Q: What does vdW-DF2 give for Au1 Cu1 Ga1 La1 (space group No. 160) (remark: doubtful: it includes the strain energy of another functional's geometry)?
A: The formation energy is -0.38 eV per atom.

Task: estimate the SCAN result for PdSb₂ (palladium diantimonide) (space group No. 58) (-2.4% uniaxial strain parallel to [010]).
Answer: volume 23.2 Å³ per atom
Experiment gives unstrained PdSb2 (Pa-3) a volume of 22.51 Å³/atom (diffraction).

Task: estimate the HSEsol result for CdI2-type zirconium(IV) telluride (+1% uniaxial strain parallel to [112̄0]).
Answer: theoretical band gap 0.00 eV

Task: estimate the r2SCAN result for Ba1 Be1 H1 Sb1 (space group No. 156).
Answer: theoretical band gap 1.66 eV

Q: What does MACE-MPA-0 (machine-learned potential) give for Be1 Te2 Zn1 (space group No. 160) (-1.2% isotropic strain within the (0001) plane)?
A: The energy relative to the unstrained cell is 2.896 meV/atom and the mean in-plane stress, positive in tension is -1.493 GPa.

Q: What does SCAN give for Ir2AuZn3 (space group Cmmm) (remark: doubtful: it includes the strain energy of another functional's geometry)?
A: The formation energy is -0.19 eV per atom.

Q: What does PBEsol give for Br2 Rb1 (space group No. 12)?
A: The volume is 39.0 Å³ per atom.

Task: estimate the r2SCAN result for Ga1 Li2 Te4 Tl1 (space group No. 82).
Answer: density 5.138 g/cm³, mean distance to the nearest neighbour 2.695 Å, lattice constant a 6.441 Å, lattice constant c 12.44 Å and mean distance from the Te site to its 4 nearest neighbours 2.760 Å

Task: estimate the PBEsol result for B2 La1 Ru1 Zn1 (space group No. 119).
Answer: resistivity at 300 K 37.9 μΩ cm

Task: estimate the PBEsol result for RbBa2TaO5 (space group Immm) (+1.6% biaxial strain in the (010) plane) (remark: without LO-TO splitting).
Answer: highest zone-center phonon frequency 662 cm⁻¹

Q: What does r2SCAN give for Al1 K1 O8 Se2 (space group No. 12)?
A: The density is 3.430 g/cm³, the mean distance to the nearest neighbour is 1.752 Å, the lattice constant a is 8.191 Å, the lattice constant b is 5.285 Å, the lattice constant c is 7.908 Å and the β of the conventional cell is 95.34 °.

Q: What does r2SCAN give for SrPdP (space group I41md) (remark: without LO-TO splitting)?
A: The highest zone-center phonon frequency is 306 cm⁻¹.

Task: estimate the PBEsol result for Ba1 Sn3 Te4 (space group No. 65) (lattice parameters set to BaPb₃Te₄ values).
Answer: theoretical smallest direct gap 0.416 eV

Q: What does PET-OMAD-S (machine-learned potential) give for TiFeCoIn (space group F-43m)?
A: The bulk modulus is 183 GPa.

Task: estimate the PBEsol result for cubic gallium monoarsenide (+3.6% uniaxial strain parallel to [111]).
Answer: energy relative to the unstrained cell 10.98 meV/atom and uniaxial stress, positive in tension 4.481 GPa

Task: estimate the PET-MAD-S 1.6 (machine-learned potential) result for Ag1 In1 Mg2 Se4 (space group No. 8).
Answer: shear modulus (Hill average) 14.78 GPa, Young's modulus (Hill average) 39.89 GPa, Poisson's ratio (Hill average) 0.350, longitudinal speed of sound in a polycrystal 3.771 km/s, transverse speed of sound in a polycrystal 1.812 km/s and elastic Debye temperature 202.0 K

Task: estimate the r2SCAN result for antifluorite magnesium methanide (+3% isotropic strain within the (001) plane).
Answer: density 2.378 g/cm³, mean distance to the nearest neighbour 2.396 Å, shortest distance from C to its first shell of neighbours 2.396 Å, longest distance from C to its first shell of neighbours 2.396 Å and strain normal to the (001) plane 0.113 %
Measurements on unstrained Mg2C (cubic, Fm-3m) find a density of 2.503 g/cm³.

Task: estimate the PBEsol result for CdSnO3 (space group R-3c) (remark: without LO-TO splitting).
Answer: highest zone-center phonon frequency 694 cm⁻¹

Q: What does HSE06 give for Al4 As1 B2 P5 (space group No. 156)?
A: The theoretical band gap is 1.26 eV.

Task: estimate the r2SCAN result for As2 Co2 Ta1 (space group No. 164) (lattice parameters set to TaCo₂P₂ values) (remark: without LO-TO splitting).
Answer: highest zone-center phonon frequency 402 cm⁻¹

Task: estimate the r2SCAN result for As4 Ga3 In2 Sb1 (space group No. 160) (+2% biaxial strain parallel to (0001), zero out-of-plane strain).
Answer: energy relative to the unstrained cell 8.809 meV/atom and mean in-plane stress, positive in tension 2.564 GPa

Task: estimate the MACE-MPA-0 (machine-learned potential) result for Al7 As3 In1 N5 (space group No. 6).
Answer: shear modulus (Hill average) 41.40 GPa, Young's modulus (Hill average) 111.2 GPa, highest zone-centre vibration of the computed cell 693.6 cm⁻¹, Poisson's ratio (Hill average) 0.343, Vickers hardness (empirical estimate) 6.251 GPa and longitudinal speed of sound in a polycrystal 6.509 km/s

Q: What does HSE06 give for AlP (aluminum monophosphide) (space group No. 136) (-3% uniaxial strain parallel to [001])?
A: The theoretical smallest direct gap is 3.125 eV.
When unstrained AlP (F-43m) is measured, the smallest direct gap is 3.62 eV.

Task: estimate the rVV10 result for S2 Se2 Sn1 V1 (space group No. 164).
Answer: net magnetic moment 0.17 μB per atom